| formula | symmetry | system | method | remark | result | expt. |
|---|---|---|---|---|---|---|
| Eu₂BiSb₂ | Immm, no. 71 | - | HSE | - | magnetization M 2.75 μB per atom | - |
| L21 MnCo₂Ge | - | indium atom occupying a manganese lattice site (In_Mn), 1/8 substitution | GGA-PBEsol | - | unit-cell parameter a 5.692 Å; mean distance between the dopant and its 8 nearest neighbours 2.525 Å; lattice volume change on a per-atom basis 2.098 % | - |
| Ti₃FeIr₂ | P4/mmm, no. 123 | (110)-oriented surface, 10.3 Å thick | DFT-LDA | - | theoretical Eg 0.00 eV | - |
| Mn₆N | C2/m, no. 12 | neutral manganese antisite on the nitrogen site (Mn_N), simulation box of 28 atoms | HSE | - | mean density of states in a window of roughly ±0.4 eV centred on EF 0.653 states/eV per atom | - |
| ordered MgGeP₀.₅As₁.₅ | P1, no. 1 | - | HSE | - | average volume per atom 23.9 Å³ per atom | - |
| In₂Se₅ | I4/m, no. 87 | (100)-oriented surface, 7.3 Å thick | r²SCAN | - | mean nearest-neighbor separation 2.500 Å; geometric slab thickness excluding atomic radii 6.969 Å; shortest interatomic distance 2.369 Å | - |
| double perovskite Ca₂NiWO₆ | - | - | HSE | - | largest single-site spin moment (m_max) 1.755 μ_B | ordered moment = 1.94 μB (for Ni, 10 K, neutron powder diffraction) |
| V2Pt3S3Se7 | Cm | - | HSE06+D3(BJ) | - | theoretical Eg 0.50 eV | - |
| Ru₂CuAl₃ | - | (010)-oriented slab, thickness ≈ 12 Å, indexed as {110} in the underlying cubic cell, Co substituted for the outermost Ru | HSE | - | theoretical Eg 0.00 eV | - |
| Ti₅Zn₄Al | P4/mmm, no. 123 | (110)-oriented surface, 5.9 Å thick | HSE | doubtful | magnetization M 0.69 μB per atom | - |
| Ta₂WS₅Se | Cm, no. 8 | - | r2SCAN+rVV10 | - | mean density of states in a window of roughly ±0.2 eV centred on EF 0.535 states/eV per atom | - |
| Rb₃KZn₂SnPb | Pm, no. 6 | - | DFT-LDA | - | theoretical Eg 0.16 eV | - |
| YAgS₂ | C2/m, no. 12 | neutral sulfur vacancy (V_S) (site 2 of 2), supercell size: 32 atoms, reference: pure elements | PET-OMat-S (machine-learned potential) | - | ΔEf 2.89 eV | - |
| NbW4S8Se2 | Cm | neutral W vacancy (next to 4 S and 2 Se), 30-atom cell, from the pure elements | PET-OMAD-S (machine-learned potential) | doubtful: it includes the strain energy of another functional's geometry | ΔEf 5.66 eV | - |
| Ta3WRu2 | P4/mmm | - | GGA-PBEsol | - | frequency of the lowest Γ-point optical mode (negative values denote imaginary frequencies) 81.44 1/cm | - |
| ordered SiS₀.₅Se₁.₅ | Cm, no. 8 | arsenic atom occupying a selenium lattice site (As_Se) (site 3 of 3), 1/18 substitution | rVV10 | doubtful | theoretical largest energy gap near the Fermi level 0.795 eV | - |
| TaFe₄Al₃ | P4/mmm, no. 123 | (110)-oriented surface, 8.3 Å thick | GGA-PBEsol | - | magnetization M 0.47 μB per atom | - |
| MnBi2Se4 | I41/amd | neutral H interstitial, 28-atom cell | DFT-LDA | - | total spin magnetic moment of the cell 1 μ_B; largest single-site spin moment (m_max) 4.418 μ_B | - |
| Y₂RhNiAl | Imm2, no. 44 | (100)-oriented surface, 8.2 Å thick | r2SCAN+rVV10 | - | theoretical Eg 0.00 eV | - |
| zinc-blende InP | F-43m | Hf substituting for In, 1 in 16 | LAK | - | total spin magnetic moment of the cell 0.926 μ_B; largest single-site spin moment (m_max) 0.402 μ_B | - |
| MgPbSnS₃ | P3m1, no. 156 | - | HSE | - | theoretical largest energy gap near the Fermi level 0.579 eV; theoretical energy gap between occupied and unoccupied states 0.579 eV | - |
| MgSc₄Ag₅ | P4/mmm, no. 123 | (101)-oriented surface, 9.8 Å thick | r²SCAN | - | γ_surf 1.42 J/m² | - |
| CuAl₂O₄ spinel | - | silver atom occupying a copper lattice site (Ag_Cu), 1/4 substitution | r²SCAN | doubtful: the cells may differ in a second way, such as a distortion that only some of them made, so their differences needn't come from the stated change | mean density of states in a window of roughly ±0.4 eV centred on EF 0.215 states/eV per atom; near-EF spin polarization -79.07 % | - |
| Sr₂CeO₄ | Pbam, no. 55 | (010)-oriented surface, 5.1 Å thick | HSE | - | theoretical Eg 3.92 eV | - |
| ScPtIn₂ | Cmcm, no. 63 | - | PET-MAD-S 1.6 (machine-learned potential) | without LO-TO splitting | highest phonon wavenumber at q = 0 (without LO–TO splitting) 183 1/cm | - |
| Gd₃AlO₆ | Cmc2₁, no. 36 | neutral interstitial copper (Cuᵢ), simulation box of 40 atoms | HSE | doubtful: the run may have ended in a false, metastable or unconverged electronic or spin state | total spin magnetic moment of the cell 83 μ_B | - |
| Sc₂N | I4₁/amd, no. 141 | (001)-oriented surface, 7.1 Å thick | GGA-PBEsol | - | mean density of states in a window of roughly ±0.2 eV centred on EF 1.128 states/eV per atom | - |
| PtOF2 | Pca21 | sheet, 1 layer | rVV10 | - | cleavage energy 0.35 J/m² | - |
| Rb₃NiO₂ | - | (100)-oriented slab, ca. 9 Å thick, outermost rubidium exchanged for potassium | GGA-PBEsol | - | mean nearest-neighbor separation 2.160 Å; vertical height h between the lowest and highest atoms 7.205 Å; nearest-neighbour separation between a substitutional atom and the host film 2.414 Å | - |
| Pt₅Al | C2/m, no. 12 | (100)-oriented surface, 22.9 Å thick | BEEF-vdW | doubtful: it includes the strain energy of another functional's geometry | γ_surf 1.57 J/m² | - |
| CaGa₂Al₂ | P4/nmm, no. 129 | (100)-oriented surface, 8.6 Å thick | HSE | - | theoretical Eg 0.00 eV | - |
| Zr₃Co₂Cu | P4/mmm, no. 123 | (110)-oriented surface, 9.0 Å thick | optPBE-vdW | doubtful: it includes the strain energy of another functional's geometry | γ_surf 1.62 J/m² | - |